{"compound": "zinc-blende ZnO", "system": "-1% (111) biaxial strain", "expt.": "ZnO (P63mc): highest zone-centre phonon = 552 cm⁻¹ (the silent B1 mode, at 10 K, by inelastic neutron scattering, on a single crystal)", "method": "Tersoff (force field)", "remark": "without LO-TO splitting", "highest zone-center phonon [cm-1]": 673}
{"compound": "Al2PAs", "space_group": "P3m1", "system": "-1.5% biaxial strain in the (11-20) plane", "method": "PBEsol", "hole mass (harmonic mean over directions) [m_e]": 0.359, "energy relative to the unstrained cell [meV/atom]": 4.825, "mean in-plane stress, positive in tension [GPa]": -2.332}
{"compound": "Fe7PtPd6", "space_group": "P4/mmm", "method": "PW91", "calculated band gap [eV]": 0.00}
{"compound": "V5B2Si T2 phase", "method": "MS2", "remark": "doubtful: it includes the strain energy of another functional's geometry", "formation energy [eV/atom]": -0.68}
{"compound": "HgTiCO", "space_group": "P3m1", "method": "MACE-MPA-0 (machine-learned potential)", "remark": "without LO-TO splitting", "highest zone-center phonon [cm-1]": 614}
{"compound": "InI (indium(I) iodide)", "space_group": "Cmcm", "system": "+0.8% strain applied along the [010] axis", "method": "PBEsol", "hole mass (harmonic mean over directions) [m_e]": 0.192, "energy relative to the unstrained cell [meV/atom]": 0.226, "uniaxial stress, positive in tension [GPa]": 0.265}
{"compound": "HfVW2Si4", "space_group": "Pmm2", "method": "SCAN", "density of states within about 0.2 eV of the Fermi level [states/eV per atom]": 0.515}
{"compound": "SrMgSe2", "space_group": "R-3m", "system": "-1.5% (0001) biaxial strain", "method": "PBEsol", "remark": "without LO-TO splitting", "highest zone-center phonon [cm-1]": 260}